Calculated properties

Crystal; Space group; Theory; Remark; Result; experiment
Ti2AlC MAX phase; P6_3/mmc; r2SCAN+D3; -; formation energy per atom -0.8 eV atom⁻¹; -
fluorite-type strontium chloride; Fm-3m; revPBE+D3; -; lattice constant a 6.981 angstrom; a = 7 Å (cubic)
PrNi5; P6/mmm; AM05; -; cell volume per atom 14 A^3/atom; volume = 14.12 Å³/atom (diffraction)
α-nickel(II) sulfide; P6_3/mmc; revPBE; -; μ_spin(Ni) 0.55 μ_B; ordered moment = 1.66 μB (for Ni, 4.2 K, neutron powder diffraction)
tetragonal CeRhIn5; P4/mmm; AM05; -; μ_spin(Ce) 0.57 μ_B; ordered moment = 0.54 μB (tetragonal HoCoGa5-type, single crystal, for Ce, 1.5 K, unpolarized single-crystal neutron diffraction)
AgTe; Pnma; DFT-r2SCAN; -; cohesion energy 2.64 eV atom⁻¹; -
orthorhombic dicalcium cuprate; Immm; RPBE; -; "elastic constant C33 217 GPa; elastic constant C44 94.8 GPa; elastic constant C66 27.1 GPa"; -
orthorhombic NaV2O5; Pmmn; r2SCAN0; -; μ_spin(V) 0.42 μ_B; -
cyanospinel potassium zinc cyanide; -; PBE0; -; calculated energy band gap 8.6 eV; -
pyromorphite (lead chlorophosphate); -; HSEsol; -; electronic part of the relative permittivity (ε_el) 4.00; -
gahnite (zinc aluminate); -; DFT (LDA); -; formation energy per atom -3.0 eV atom⁻¹; formation enthalpy = -2071.1 kJ/mol (cubic, 298 K)
orthorhombic cadmium antimonide; Pbca; PET-OMat (a learned potential that was trained on PBE), at its own relaxed structure and not DFT's; -; formation energy per atom 0.0 eV atom⁻¹; formation enthalpy = -14.4 kJ/mol, or -0.0746 eV/atom (298 K)
chalcopyrite copper gallium sulfide; -; DFT-HSE06; -; "lattice constant a 5.362 angstrom; c 10.540 angstrom"; a = 5.35 Å (chalcopyrite, 300 K)
cubic LuPd3; Pm-3m; r2SCAN+rVV10; -; cell volume per atom 16 A^3/atom; volume = 16.43 Å³/atom (diffraction)
Zr3Al; Pm-3m; rVV10; -; "elastic constant C33 148 GPa; elastic constant C44 76.0 GPa; elastic constant C66 76.0 GPa"; -
Ba2ZnSi2O7; C2/c; DFT-HSE06; -; formation energy per atom -2.9 eV atom⁻¹; -
CoSb2O6; P42/mnm; rev-vdW-DF2; -; "lattice constant a 4.688 angstrom; c 9.461 angstrom"; a = 4.649, c = 9.276 Å (trirutile)
brown phase BaNd2CuO5; -; B3LYP; 4f moments left out; μ_spin(Cu) 0.65 μ_B; -
CdSb-type zinc monoantimonide; -; HSE06+D3; -; θ_D 273 K; Debye temperature = 248 K (orthorhombic ZnSb, single crystal, calorimetric, heat capacity)
orthorhombic CsErZnTe3; Cmcm; HSEsol; -; formation energy per atom -1.3 eV atom⁻¹; -
rhombohedral cobalt carbonate; R-3c; optB86b-vdW; -; bulk modulus B_0 130 GPa; bulk modulus = 125 GPa
half-Heusler TiPtSn; -; DFT-HSE06; -; calculated energy band gap 1.3 eV; -
zircon-type thulium phosphate; -; BEEF-vdW; -; "lattice constant a 6.899 angstrom; c 6.008 angstrom"; a = 6.829, c = 5.98 Å (diffraction)
stibnite Sb2S3; Pnma; r2SCAN+rVV10; -; highest Γ phonon frequency (with NAC) 345 cm⁻¹; -